DFT results

Formula	Space group	Case	Functional	Remark	Result	experimental value
In3AlSr2	Cm	-	PBEsol	-	density of states within about 0.2 eV of the Fermi level 0.359 states/eV per atom; shear modulus (Hill average) 26.07 GPa; Young's modulus (Hill average) 64.88 GPa; Drude plasma energy (mean over directions) 2.978 eV; resistivity times mean free path, ρλ (mean over directions) 32.32 10⁻¹⁶ Ω m²; Poisson's ratio (Hill average) 0.244	-
MgCa4Te4S	Immm	-	HISS	-	volume 29.5 Å³/atom	-
BiHg3ClI2	Pm	-	r²SCAN	-	energy of formation -0.38 eV/atom	-
TaNbMoRh	P4mm	-	PET-OMat-S (machine-learned potential)	-	energy of formation -0.28 eV/atom	-
Cd2RbCsP2	P4mm	(001)-plane biaxial strain: +1.6%	PET-MAD-S 1.6+D3(BJ) (machine-learned potential)	without LO-TO splitting	top optical phonon 238 cm-1	-
InZn2Ti3	P4/mmm	-	r2SCAN+SOC	-	density of states within about 0.2 eV of the Fermi level 1.010 states/eV per atom	-
Al4InSb5	Cm	-	r²SCAN	-	volume 30.5 Å³/atom	-
Rh5Mg	R32	pressure: 6 GPa	SCAN+rVV10	-	density of states within about 0.2 eV of the Fermi level 1.274 states/eV per atom	-
LaSbS2F2	Pmn2_1	(001) biaxial strain, ε∥ = +2.25%, ε⊥ = 0	r²SCAN	without LO-TO splitting	top optical phonon 386 cm-1	-
w-BAs	-	uniaxial [0001] strain of -3%	HSE06	-	calculated band gap 1.58 eV	unstrained BAs (cubic (zinc blende), F-43m): band gap = 1.82 eV (single crystal, 300 K, UV-visible absorption)
Sr2SeTe	R3m	-	r²SCAN	-	volume 34.5 Å³/atom	-
BiMn2S	C2/m	-	HSE06	-	calculated band gap 0.00 eV	-